First-principles data

Q: What does PBE give for orthorhombic K4Li2AsP (space group No. 38) (-3% biaxial strain parallel to (001))?
A: The calculated band gap E_g is 0.88 eV.

Task: estimate the HSE06 result for rhombohedral GeSi3 (space group No. 160) (-3% biaxial strain parallel to (0001)).
Answer: calculated band gap E_g 0.81 eV

Task: estimate the B3LYP result for wurtzite gallium(III) antimonide (space group No. 186) (remark: doubtful: the run may have ended in a false, metastable or unconverged electronic or spin state).
Answer: calculated band gap E_g 0.35 eV
Experimentally, GaSb (P63mc) has a band gap of 0.84 eV (nanostructure, monochromated valence EELS onset).

Q: What does HSE06@PBE give for tetragonal MgHgI4 (space group No. 115) (-1.5% biaxial strain parallel to (001))?
A: The calculated band gap E_g is 2.72 eV.